Crystal, Symmetry, Case, Theory, Remark, Result, observed
β-brass (CuZn), Pm-3m, "(1 1 0)-oriented surface, 12.4 Å slab", PBE, doubtful, density of states within about 0.2 eV of the Fermi level 0.284 states/eV per atom, -
O6PbSrTiZr, Pm, -, SevenNet-l3i5 (machine-learned potential), -, formation energy -2.77 eV/atom, -
Mg6SeTe5, P-3m1, "(10-10) surface, 10.7 Å film", revPBE, doubtful: it includes the strain energy of another functional's geometry, surface energy 0.55 J/m2, -
zinc-blende AlN, -, "Al-site Cd, 1-in-27 replacement", r2SCAN, -, net spin moment of the cell 0.999 μB; largest spin moment on one atom 0.130 μB, -
LaTaO4, I-4m2, "(100) surface, 8.0 Å film", r2SCAN, -, ionization energy 6.12 eV, -
Ge3Si4, P1, "neutral Ge-on-Si antisite (site 4 of 8), 28-atom cell", HSE06@PBE, -, theoretical widest gap near the Fermi level 1.053 eV; theoretical gap between filled and empty levels 1.053 eV, -
2H-Ge, -, "(11-20)-oriented surface, slab thickness 10.0 Å, H-passivated", PBE+rVV10L, -, ionization energy 4.48 eV, -
ordered Al0.875In0.125P0.75As0.25, C2, -, PBE+rVV10L, doubtful: it includes the strain energy of another functional's geometry, formation energy -0.51 eV/atom, -
NbS2, P63/mmc, "neutral H interstitial, 24-site supercell", PBE+D3(BJ), doubtful, density of states within about 0.4 eV of the Fermi level 0.562 states/eV per atom, -
Nowotny–Juza AsCdLi, -, "(1 1 0)-oriented surface, 11.2 Å slab", HSE06, -, theoretical band gap 1.05 eV, -
Al4HfN6Zn, Cm, -, PBE, -, theoretical widest gap near the Fermi level 3.297 eV; theoretical gap between filled and empty levels 3.297 eV, -
AlAsBa2, Amm2, "(0 1 0)-oriented surface, 7.6 Å slab", PBE, -, work function 2.90 eV, -
rutile (O2Ti), -, "(1 0 0)-oriented surface, 6.9 Å slab", optB86b-vdW, doubtful: it includes the strain energy of another functional's geometry, surface energy 1.15 J/m2, "O2Ti (rutile, P42/mnm): mean surface energy = 2.2 J/m² (surface enthalpy)"
3R-MoS2, R3m, "atomically thin sheet, 2 layers thick", HSE06@PBE, doubtful, ionization energy 5.62 eV, "MoS2 (2H monolayer, P63/mmc): ionisation energy = 6.02 eV (monolayer, UPS)"
ordered Ge0.9375Si0.0625, P3m1, "neutral Ge vacancy (site 2 of 15), 48-site supercell", rev-vdW-DF2, "doubtful: the moment doesn't fit the electron count, so bands are partly filled on this k-mesh", theoretical gap between filled and empty levels 0.000 eV, -
ordered Ge0.1Si0.9, R3m, "Si-site Ga (site 5 of 9), 1-in-36 replacement", PBEsol, doubtful: two programs disagree under PBEsol, net spin moment of the cell 0.407 μB, -